Task: estimate the r²SCAN result for the (11-20) surface of MgMnAu5Zn3 (R3m).
Answer: adsorption energy of H by r2SCAN 0.04 eV, adsorption energy of CO by r2SCAN -0.70 eV and adsorption energy of H less that of CO by r2SCAN 0.75 eV

Q: What does r²SCAN give for hexagonal YbCu₅ (P6/mmm)?
A: The formation energy is -0.17 eV per atom.

Q: What does HSE give for Y₂HfTe₅ (C2/m)?
A: The calculated least direct gap is 1.09 eV.

Q: What does PBE barriers and bonds in kinetic Monte Carlo give for silver homoepitaxy on the (100) surface with +2% lattice strain, a growth temperature of 250 K and a growth rate of 0.05 ML/s?
A: The log10 of the islands per cm² is 12.93 and the seed left bare at 1 ML is 6.15 %.

Q: What does LDA give for CeIr2B2 (I4/mmm)?
A: The calculated band gap is 0.00 eV.
Experimentally, CeIr2B2 (Fddd) has a band gap of 0 eV (a metal, no gap).

Q: What does r2SCAN+rVV10 give for PuZrSb (I4/mmm)?
A: The largest atomic moment is 5.31 μB, the magnetisation is 0.93 T, the size of the spin polarisation at Fermi level is 38 % and the lead of parallel spins over the best other order is 15 meV per magnetic atom.

Task: estimate the r²SCAN result for HfCuSiAs (P4/nmm).
Answer: volume 15.9 Å³ per atom

Task: estimate the band alignment in G0W0 (on r2SCAN's bands) result for the (100) facet of BaTa₂O₆ (barium metatantalate) (P4/mmm).
Answer: ionisation energy by G0W0 6.89 eV and electron affinity by G0W0 at the most stable face 2.95 eV

Task: estimate the r2SCAN+rVV10 result for the (0001) surface of TlYTe2 (P-3m1).
Answer: ionization potential 3.98 eV

Q: What does VASP (PBEsol) give for Σ5(310) Mo GB with two segregated C atoms?
A: The boundary energy is -1.16 J/m², the embrittling potency is -0.183 eV per solute and the boundary expansion is 0.433 Å.

Q: What does our DFT code (r2SCAN) give for cubic BN, doped with 10^17.9 cm⁻³ Be and 10^16.95 cm⁻³ O, grown at 1300 °C with anion share 0.9 (remark: in holes, at the solubility limit)?
A: The log10 of the doping limit per cm³ is 18.20.

Q: What does LDA give for β-MoSi2 (P6222)?
A: The net magnetic moment is 0.00 μB per atom.